Simulation summary

| crystal | symmetry | case | functional | remark | result | measured |
|---|---|---|---|---|---|---|
| Ca1 Cd2 Mg2 | I4/mmm, no. 139 | cell parameters taken from CaMg2Zn2 | TM | - | density of states within about 0.2 eV of the Fermi level 0.504 states/eV per atom | - |
| Se2 Sn1 Te2 Zn2 | P2, no. 3 | pressure: 6 GPa | PBEsol | - | lowest optical phonon at the zone centre (negative if imaginary) 40.48 cm⁻¹ | - |
| Bi4 Mg1 O8 | P-1, no. 2 | +1% (001) biaxial strain | PBEsol | - | volume 15.3 Å³/atom | - |
| Ca2AuBi | Fm-3m | -0.75% biaxial strain in the (001) plane | PBEsol | - | volume 25.9 Å³/atom | - |
| Li3 Nb1 Se2 Te2 | Cmm2, no. 35 | - | r²SCAN | without LO-TO splitting | highest zone-center phonon 395 cm-1 | - |
| Bi3 P4 S4 Sb1 | P1, no. 1 | - | optB88-vdW | - | hole mass (harmonic mean over directions) 0.402 m_e | - |
| Bi1 Ge2 In1 Te5 | Cm, no. 8 | - | r²SCAN | without LO-TO splitting | highest zone-center phonon 177 cm-1 | - |
| O2 S1 | C2/c, no. 15 | - | HSE06+D3(BJ) | doubtful: it relaxed to a cell whose proportions differ from the given one's by over 8% | calculated smallest direct gap 4.471 eV | - |
| Al2 N1 | R-3m, no. 166 | - | LDA | doubtful: it includes the strain energy of another functional's geometry | formation energy -0.80 eV/atom | - |
| Ba1 P1 | P-6m2, no. 187 | - | OFR2 | - | volume 32.6 Å³/atom | - |
| ZnBiInS4 | Imma | - | r²SCAN | - | lowest optical phonon at the zone centre (negative if imaginary) 31.29 cm⁻¹; mean lattice thermal conductivity at 300 K 2.696 W/(m K); mean lattice thermal conductivity at 300 K with a single isotope of each element 2.700 W/(m K) | - |
| Al1 C1 Zr3 | Pm-3m, no. 221 | - | HSE06 | without LO-TO splitting | highest zone-center phonon 608 cm-1 | - |
| N1 P1 Ti2 | R3m, no. 160 | - | HSE06 | - | volume 11.9 Å³/atom | - |
| gurimite (Ba3V2O8) | - | - | HSE06 | - | calculated smallest direct gap 5.561 eV | optical gap 4.0 eV (rhombohedral, fundamental absorption boundary, optical absorption) |
| Ca1 O2 | Immm, no. 71 | - | r²SCAN | - | volume 12.8 Å³/atom | - |
| Al1 As1 In1 P1 | R3m, no. 160 | +1% (0001) biaxial strain | HSE06 | - | calculated band gap 1.99 eV | - |
| Mg3 Sn1 Zn2 | P4/mmm, no. 123 | - | r²SCAN | - | volume 19.4 Å³/atom | - |
| Cu1 Mg2 Sc2 | I4/mmm, no. 139 | ε_[100] = -0.5%, uniaxial | OFR2 | - | density of states within about 0.2 eV of the Fermi level 0.716 states/eV per atom | - |
| O3 Sn1 Zn1 | Amm2, no. 38 | - | CAM-B3LYP | - | calculated smallest direct gap 5.225 eV | O3 Sn1 Zn1 (R-3): optical gap 3.7 eV (at an unstated temperature, by optical absorption) |
| Hf2 N4 Ru1 Zr1 | P4mm, no. 99 | - | PBEsol | - | formation energy -1.32 eV/atom | - |
| Li3 S4 Sb1 | P-43m, no. 215 | +0.5% (001) biaxial strain | HSE06 | - | calculated band gap 2.29 eV | - |
| InAl3P4 | Amm2 | - | LDA | - | volume 21.1 Å³/atom | - |
| Sb3GaS4Te2 | Cm | on the lattice of In3GaS4Te2 | LDA | - | density of states within about 0.2 eV of the Fermi level 0.179 states/eV per atom | - |
| Ba1 Cu1 Ir1 Zn1 | R3m, no. 160 | - | HSE06 | - | formation energy -0.20 eV/atom | - |